Simulation summary

We ran r2SCAN, Reuss's bound at 300 K on SrS2 (strontium disulfide) [I4/mcm] and found that its r2SCAN-calculated K_Reuss at 300 K is 50 GPa.
We ran r2SCAN+rVV10 on TiHgNa2O4 [Amm2] and found that its ΔHf is -1.99 eV/atom.
We ran DFT-HSE06 on Cu2HgSnS4 [I-42m] and found that its calculated lowest direct bandgap is 0.80 eV, its density ρ is 5.52 g/cm3 and its energy relative to competing phases is -19 meV atom⁻¹. Measurements on it find a band gap of 0.9 eV (powder, diffuse reflectance) and a density of 5.646 g/cm³ (stannite, 300 K, X-ray).
When V2SrTl4O8 [Pnnm] is calculated with r2SCAN+rVV10, the net spin moment is 0.00 μ_B/atom.